Computed values

formula  symmetry  system  lab value  theory  remark  result
wurtzite ZnO  P63mc  -0.5% biaxial strain in the (0001) plane  unstrained ZnO (P63mc): volume 11.90 Å³/atom (293 K, diffraction)  Tersoff (force field)  -  cell volume per atom 11.7 Å³/atom
LaScP2  P4/mmm  -  -  WC  doubtful: it includes the strain energy of another functional's geometry  mixing energy relative to LaP and ScP in the Fm-3m structure 188.9 meV per atom
LiAlSi  F-43m  (110) biaxial strain, ε = -1%  -  MACE-MPA-0 (machine-learned potential)  without LO-TO splitting  top zone-centre optical mode 361 cm^-1
L10 AuCu  P4/mmm  at 3 GPa  AuCu (alloy, Fm-3m) at ambient pressure: bulk modulus 163 GPa ((C11+2C12)/3 from measured elastic constants)  PBEsol  -  bulk modulus B0 187 GPa
sphalerite zinc telluride  -  -  bulk modulus 51 GPa  PBEsol  -  bulk modulus B0 52 GPa
CsCl-type LaZn  Pm-3m  -  volume 26.37 Å³/atom (diffraction)  PBE+D3(BJ)  -  cell volume per atom 25.4 Å³/atom
ScGaAl2N4  P-42m  (001) biaxial strain, ε = +3.6%  -  PBEsol  -  bulk modulus B0 163 GPa
VNb3N4  P-6m2  -  -  PBEsol  doubtful  ab-plane electron-phonon resistivity at 300 K 27.91 μΩ-cm; phonon-induced electrical resistivity in the c direction at 300 K 47.42 μΩ-cm; electron-phonon mass enhancement parameter λ 0.109; mean free path of electrons at 300 K 17.19 nm